Computed values

Within r2SCAN, ordered Cd0.6Hg0.4Te (I-4m2) is found to have a computed electronic band gap of 0.44 eV.

K2SnBrI3 (Immm) was studied in r2SCAN, where its ΔE_f equals -1.35 eV atom⁻¹.

Within TPSS, CuSiAsTe (R3m) (remark: doubtful: it includes the strain energy of another functional's geometry) is found to have a ΔE_f of 0.07 eV atom⁻¹.

When unstrained InSe (P-6m2) is measured, the band gap is 1.31 eV (4 K, near-band-edge photoluminescence peak). Within DD-RSH-CAM, epsilon-indium monoselenide (P-6m2) (applied [1-100]–[0001] shear of +2.25%) is found to have a computed E_g^dir of 1.500 eV.